DFT results

1. hcp Mg (space group P63/mmc), at 2 gigapascals: SCAN mean atomic volume 21.5 Å³ per atom [lab value: Mg (P63/mmc) at ambient pressure: volume = 23.24 Å³/atom (diffraction)]
2. MgAl2O4 (space group R3m): rigid-ion Morse (force field) mean atomic volume 9.3 Å³ per atom [lab value: MgAl2O4 (Fd-3m): volume = 9.45 Å³/atom (diffraction)]
3. InGaAlSb3 (space group Imm2): PBEsol mean atomic volume 30.8 Å³ per atom
4. Ta3AlC2 (space group P63/mmc), +2% (0001) biaxial strain: PBE mean atomic volume 13.7 Å³ per atom [lab value: unstrained Ta3AlC2 (P63/mmc): volume = 13.32 Å³/atom (293 K, diffraction)]
5. KFeGe3O8 (space group P-1): PBE+U mean atomic volume 16.8 Å³ per atom
6. tulameenite (FePt2Cu): EAM (force field) (remark: not the ground state) mean atomic volume 12.8 Å³ per atom
7. CsGeI2Br (space group Pmmm), at 2 gigapascals: PBE mean atomic volume 36.9 Å³ per atom
8. CdZnTe2 (space group P-4m2): PBE+D3(BJ) mean atomic volume 31.7 Å³ per atom
9. Cu6STeCl2 (space group C2): PBE mean atomic volume 18.7 Å³ per atom
10. Al5InP6 (space group P31m): r2SCAN mean atomic volume 21.3 Å³ per atom
11. SnGeSi2O8 (space group P1), uniaxial strain ε = +0.8% along [001]: PET-OMat-S (machine-learned potential) mean atomic volume 17.7 Å³ per atom
12. ZnMnSe2 (space group R3m): PBE mean atomic volume 24.7 Å³ per atom
13. Mg2Zn2S3Se (space group P3m1), -1.6% (0001) biaxial strain: SevenNet-l3i5+D3(BJ) (machine-learned potential) mean atomic volume 21.3 Å³ per atom
14. RuCoNiSi6 (space group P3m1): PBEsol mean atomic volume 13.4 Å³ per atom
15. MgZn2S2Se (space group P3m1): PBE mean atomic volume 22.3 Å³ per atom
16. CuAlO2 (space group I-42d), +2.4% (001) biaxial strain: SevenNet-0 (machine-learned potential) mean atomic volume 11.6 Å³ per atom [lab value: unstrained CuAlO2 (R-3m): volume = 10.04 Å³/atom (diffraction)]
17. KSrFe4As4 (space group C2/m), uniaxial strain ε = -0.5% along [001]: PBEsol mean atomic volume 18.1 Å³ per atom
18. cubic WO3, uniaxial strain ε = -0.5% along [110]: PBE mean atomic volume 13.8 Å³ per atom [lab value: unstrained WO3 (P21/c): volume = 13.22 Å³/atom (diffraction)]
19. Nb3MoCo8 (space group P-4m2), at 3 GPa: SevenNet-0 (machine-learned potential) mean atomic volume 12.5 Å³ per atom
20. NiCu2Al (space group Cmmm): EAM (force field) (remark: doubtful: it relaxed to a cell whose proportions differ from the given one's by over 8%) mean atomic volume 12.8 Å³ per atom
21. TaNbSb2O10 (space group Pm): r2SCAN mean atomic volume 13.7 Å³ per atom
22. TiSiO4 (space group P-3m1): MACE-MPA-0 (machine-learned potential) mean atomic volume 20.6 Å³ per atom
23. Fe3PtPdNi (space group Amm2), uniaxial strain ε = +0.8% along [100]: PBE mean atomic volume 13.2 Å³ per atom
24. Ta3Nb2VN6 (space group P3), -1.2% (0001) biaxial strain: r2SCAN mean atomic volume 10.9 Å³ per atom
25. VTaO4 (space group P-4m2): AM05 mean atomic volume 9.8 Å³ per atom
26. NiFe (space group Fd-3m): SevenNet-0 (machine-learned potential) mean atomic volume 11.3 Å³ per atom [lab value: NiFe (P4/mmm): volume = 11.49 Å³/atom (diffraction)]
27. Cr4GaS8 (space group F-43m): PET-OMat-S (machine-learned potential) mean atomic volume 18.7 Å³ per atom
28. WPO5 (space group Pnma): PBEsol mean atomic volume 14.2 Å³ per atom [lab value: WPO5 (Pna21): volume = 13.67 Å³/atom (diffraction)]
29. Mg6S4TeSe (space group P3): PBEsol mean atomic volume 24.6 Å³ per atom
30. Eu2Ag3TaN4 (space group C2/c): PBE+U mean atomic volume 18.2 Å³ per atom
31. PdNi7Ge4Si4 (space group Pm): r2SCAN mean atomic volume 13.0 Å³ per atom
32. Co4Ni3Cu (space group Pmmm), -1.5% uniaxial strain along [010]: EAM (force field) mean atomic volume 11.1 Å³ per atom